DFT results

- SnZrSSe$_3$ (#8), (100) plane strained biaxially by +0.8%: HISS (remark: doubtful) theoretical band gap E$_g$ 0.63 eV
- SiO$_2$ (#141), -1% [100] uniaxial strain: PBEsol theoretical band gap E$_g$ 5.72 eV; vs measured: unstrained SiO2 (quartz, P3121): band gap 9.0 eV (approximate)
- Fe-Co-Pb compound FeCo$_2$Pb (#225): HSE06 theoretical band gap E$_g$ 0.00 eV
- gadolinium fluoride (GdF$_3$) (#176): PBEsol+SOC theoretical band gap E$_g$ 4.35 eV; vs measured: GdF3 (Pnma): band gap 11.0 eV (film)
- MnB$_2$GeO$_6$ (#148), ferromagnetic: HSE06 theoretical band gap E$_g$ 4.96 eV
- In$_3$PAsSb (#6), -2.4% [100] uniaxial strain: HSE06 theoretical band gap E$_g$ 0.31 eV
- Fe$_6$CSi$_2$ (#189), ferromagnetic: PBEsol+SOC theoretical band gap E$_g$ 0.00 eV
- lanthanum aluminum tungsten oxide (LaAlWO$_6$) (#149): HSE06 theoretical band gap E$_g$ 4.61 eV
- WC-type MoN: r2SCAN theoretical band gap E$_g$ 0.00 eV; vs measured: MoN (hexagonal, ordered, P63mc): band gap 0 eV (a metal, no gap)
- niobium chromium germanide (Nb$_3$Cr$_3$Ge$_2$) (#155): PBEsol theoretical band gap E$_g$ 0.00 eV
- C4H6Cl10Ge4 (P-1): HSE06+D3 theoretical band gap E$_g$ 5.35 eV
- Bi2O2S (Pnnm), +1.5% biaxial strain in the (100) plane, other dimensions held: r2SCANh theoretical band gap E$_g$ 1.82 eV
- AgGaSO (P1), P1 order with 55% unlike pairs: B1WC (remark: doubtful: a label or description may not fit the structure that was computed) theoretical band gap E$_g$ 1.67 eV
- Y3Pt2Au3 (P-62m): HSEsol theoretical band gap E$_g$ 0.00 eV
- Zr-Ir-In-Al compound Zr$_2$Ir$_2$InAl (#187): rMGGAC theoretical band gap E$_g$ 0.00 eV
- manganese chromium iron silicide (Mn$_3$Cr$_5$Fe$_3$Si$_5$) (#160), (0001) plane strained biaxially by -1.5%: PBEsol (remark: doubtful) theoretical band gap E$_g$ 0.00 eV
- Au-Pd-Cu-Sn compound AuPd$_2$CuSn$_2$ (#156), +1% [1$\bar{1}$00] uniaxial strain: HSE12 theoretical band gap E$_g$ 0.00 eV
- barium strontium zirconium oxide (BaSrZr$_2$O$_6$) (#160): HISS+SOC theoretical band gap E$_g$ 5.68 eV
- Al$_4$InAsSb$_4$ (#44), lattice fixed to that of GaAl$_4$AsSb$_4$: HSE06 theoretical band gap E$_g$ 1.74 eV
- Hg3BeS2Se2 (Cmm2): B1WC theoretical band gap E$_g$ 0.94 eV
- Sr2ZnO2Cl2 (C2/m): r2SCAN+rVV10 theoretical band gap E$_g$ 4.39 eV; vs measured: Sr2ZnO2Cl2 (I4/mmm): band gap 3.66 eV (powder, 295 K, diffuse reflectance)
- Mg2SiS4 (P-3m1): HSE06 theoretical band gap E$_g$ 3.36 eV
- TaP (I41md), -1% uniaxial strain along [001]: HSE06 theoretical band gap E$_g$ 0.00 eV; vs measured: unstrained TaP (I41md): band gap 0 eV (metallic, no gap)
- Au3Cu (Pm-3m), -2% biaxial strain in the (111) plane: PBEsol theoretical band gap E$_g$ 0.00 eV; vs measured: unstrained Au3Cu (ordered L1_2, Pm-3m): band gap 0 eV (metallic, no gap)